Calculated properties

DFT (PBE) predicts that InGa$_{2}$AlP$_{4}$ [R3m, rhombohedral] has a density of 3.786 g/cm³, a mean distance to the nearest neighbour of 2.402 Å, a lattice constant a of 3.971 Å, a lattice constant c of 39.03 Å and a mean distance from the P site to its 4 nearest neighbours of 2.436 Å.
rev-vdW-DF2 gives WMoSe$_{4}$ [P$\bar{6}$m2, hexagonal] a density of 8.021 g/cm³, a mean distance to the nearest neighbour of 2.543 Å, a lattice constant a of 3.302 Å, a lattice constant c of 13.06 Å and a mean distance from the W site to its 6 nearest neighbours of 2.546 Å.
DFT (PBEsol) gives SnSiO$_{4}$ [I4$_{1}$/amd, tetragonal] a density of 5.459 g/cm³, a mean distance to the nearest neighbour of 1.712 Å, a lattice constant a of 6.495 Å, a lattice constant c of 6.080 Å and a mean distance from the Sn site to its 8 nearest neighbours of 2.180 Å.
Experimentally, unstrained SnSe (orthorhombic distorted rock salt, Pnma) has a density of 6.18 g/cm³ (300 K). DFT (PBE) predicts that rock-salt SnSe [Fm-3m] (+1.2% biaxial strain in the (110) plane) has a density of 5.817 g/cm³, a mean distance to the nearest neighbour of 3.034 Å, a shortest distance from Sn to its first shell of neighbours of 3.034 Å, a longest distance from Sn to its first shell of neighbours of 3.065 Å and a strain normal to the (110) plane of -0.841 %.
DFT (PBE) gives VTaO$_{4}$ [Cmc2$_{1}$, orthorhombic] (remark: not the ground state) a density of 6.738 g/cm³, a mean distance to the nearest neighbour of 1.932 Å, a lattice constant a of 3.573 Å, a lattice constant b of 16.25 Å, a lattice constant c of 5.022 Å and a mean distance from the V site to its 7 nearest neighbours of 2.168 Å.
DFT (r2SCAN) gives VSiC$_{2}$ [P3m1, trigonal] a density of 3.945 g/cm³, a mean distance to the nearest neighbour of 1.902 Å, a lattice constant a of 3.108 Å, a lattice constant c of 15.56 Å and a mean distance from the V site to its 4 nearest neighbours of 1.942 Å.
In experiments on MgSO4 (orthorhombic, Cmcm), the density is 2.96 g/cm³. DFT (PBE) gives MgSO4 [I-4] a density of 1.875 g/cm³, a mean distance to the nearest neighbour of 1.559 Å, a lattice constant a of 5.264 Å, a lattice constant c of 7.692 Å and a mean distance from the Mg site to its 4 nearest neighbours of 1.946 Å.
When Mo3Al (Pm-3n) is measured, the density is 8.619 g/cm³ (X-ray). DFT (PBEsol) gives Mo$_{3}$Al [Fm$\bar{3}$m, cubic] a density of 8.674 g/cm³, a mean distance to the nearest neighbour of 2.695 Å, a lattice constant a of 6.224 Å and a mean distance from the Mo site to its 8 nearest neighbours of 2.695 Å.
In experiments on CdTe (P63mc), the density is 5.9 g/cm³ (wurtzite, 300 K) and a = 4.6, c = 7.5 Å (wurtzite). DFT (r2SCAN) predicts that wurtzite CdTe [P63mc] has a density of 5.647 g/cm³, a mean distance to the nearest neighbour of 2.839 Å, a lattice constant a of 4.632 Å, a lattice constant c of 7.597 Å and a mean distance from the Te site to its 4 nearest neighbours of 2.841 Å.
In experiments on SnO2 (P42/mnm), the density is 6.99 g/cm³ (cassiterite, pure material) and a = 4.74, c = 3.187 Å (powder, room-temperature XRD). DFT (PBE) predicts that rutile SnO2 [P42/mnm] has a density of 6.612 g/cm³, a mean distance to the nearest neighbour of 2.092 Å, a lattice constant a of 4.832 Å, a lattice constant c of 3.243 Å and a shortest distance from Sn to another atom of 2.092 Å.
Experiment gives Sn3N4 (γ, spinel, Fd-3m) a density of 7.42 g/cm³. DFT (PBEsol) gives Sn$_{3}$N$_{4}$ (tin(IV) nitride) [P31c, trigonal] a density of 5.790 g/cm³, a mean distance to the nearest neighbour of 2.030 Å, a lattice constant a of 9.105 Å, a lattice constant c of 6.586 Å and a mean distance from the Sn site to its 4 nearest neighbours of 2.041 Å.
DFT (PBE) gives Li$_{2}$PdSe$_{2}$ [Immm, orthorhombic] a density of 4.282 g/cm³, a mean distance to the nearest neighbour of 2.504 Å, a lattice constant a of 3.757 Å, a lattice constant b of 4.909 Å, a lattice constant c of 11.70 Å and a mean distance from the Se site to its 6 nearest neighbours of 2.582 Å.
DFT (PBE) predicts that SnZr$_{5}$N$_{8}$ [R$\bar{3}$m, rhombohedral] has a density of 5.916 g/cm³, a mean distance to the nearest neighbour of 2.134 Å, a lattice constant a of 6.527 Å, a lattice constant c of 15.68 Å and a mean distance from the Zr site to its first shell of neighbours of 2.186 Å.
DFT (PBEsol) predicts that ZnGeN2 [P-6m2] has a density of 6.226 g/cm³, a mean distance to the nearest neighbour of 1.979 Å, a lattice constant a of 3.428 Å, a lattice constant c of 4.352 Å and a mean distance from the Ge site to its 5 nearest neighbours of 2.058 Å.
PBE+D3(BJ) gives Al$_{3}$Ga$_{3}$N$_{4}$Sb$_{2}$ [Amm2, orthorhombic] a density of 5.037 g/cm³, a mean distance to the nearest neighbour of 2.060 Å, a lattice constant a of 4.107 Å, a lattice constant b of 3.227 Å, a lattice constant c of 29.33 Å and a mean distance from the Sb site to its 5 nearest neighbours of 2.902 Å.
DFT (PBE) gives InGa3As4 [P3m1] a density of 5.132 g/cm³, a mean distance to the nearest neighbour of 2.515 Å, a lattice constant a of 4.131 Å, a lattice constant c of 27.31 Å and a mean distance from the As site to its 4 nearest neighbours of 2.541 Å.
rev-vdW-DF2 gives Ta$_{2}$Si$_{4}$C$_{3}$Ge$_{3}$ [P3m1, trigonal] a density of 6.613 g/cm³, a mean distance to the nearest neighbour of 2.101 Å, a lattice constant a of 3.225 Å, a lattice constant c of 20.30 Å and a mean distance from the Ta site to its first shell of neighbours of 2.197 Å.
DFT (PBEsol) predicts that Sn3S2Se [I4/mmm] has a density of 5.643 g/cm³, a mean distance to the nearest neighbour of 2.859 Å, a lattice constant a of 4.106 Å, a lattice constant c of 17.43 Å and a mean distance from the Sn site to its 6 nearest neighbours of 2.904 Å.
PBE+D3(BJ) predicts that B$_{4}$N$_{3}$Sb [Imm2, orthorhombic] has a density of 3.206 g/cm³, a mean distance to the nearest neighbour of 1.493 Å, a lattice constant a of 2.650 Å, a lattice constant b of 12.90 Å, a lattice constant c of 6.274 Å and a mean distance from the Sb site to its 3 nearest neighbours of 2.309 Å.
When NbMnSi (P-62m) is measured, a = 6.416, c = 3.553 Å (diffraction). DFT (PBEsol) predicts that NbMnSi [P$\bar{6}$2m, hexagonal] has a density of 7.245 g/cm³, a mean distance to the nearest neighbour of 2.439 Å, a lattice constant a of 6.369 Å, a lattice constant c of 3.444 Å and a mean distance from the Si site to its 9 nearest neighbours of 2.500 Å.
DFT (r2SCAN) predicts that Pb$_{3}$Ga$_{5}$ [C222, orthorhombic] has a density of 8.416 g/cm³, a mean distance to the nearest neighbour of 2.862 Å, a lattice constant a of 3.449 Å, a lattice constant b of 10.29 Å, a lattice constant c of 10.79 Å and a mean distance from the Ga site to its 6 nearest neighbours of 2.849 Å.
PBE+D3(BJ) gives AlB$_{2}$Sb$_{3}$ [P$\bar{6}$m2, hexagonal] a density of 5.227 g/cm³, a mean distance to the nearest neighbour of 2.238 Å, a lattice constant a of 3.700 Å, a lattice constant c of 22.18 Å and a mean distance from the Sb site to its 3 nearest neighbours of 2.368 Å.
In experiments on PbSnO3 (phase not stated), the density is 8.1 g/cm³. DFT (PBE) predicts that cubic perovskite lead metastannate (started as Pmmm) has a density of 8.855 g/cm³, a mean distance to the nearest neighbour of 2.233 Å, a lattice constant a of 4.124 Å and a shortest distance from Pb to another atom of 2.916 Å.
DFT (PBEsol) gives AlNO$_{4}$ [I$\bar{4}$, tetragonal] a density of 2.662 g/cm³, a mean distance to the nearest neighbour of 1.441 Å, a lattice constant a of 4.535 Å, a lattice constant c of 6.369 Å and a mean distance from the N site to its 4 nearest neighbours of 1.372 Å.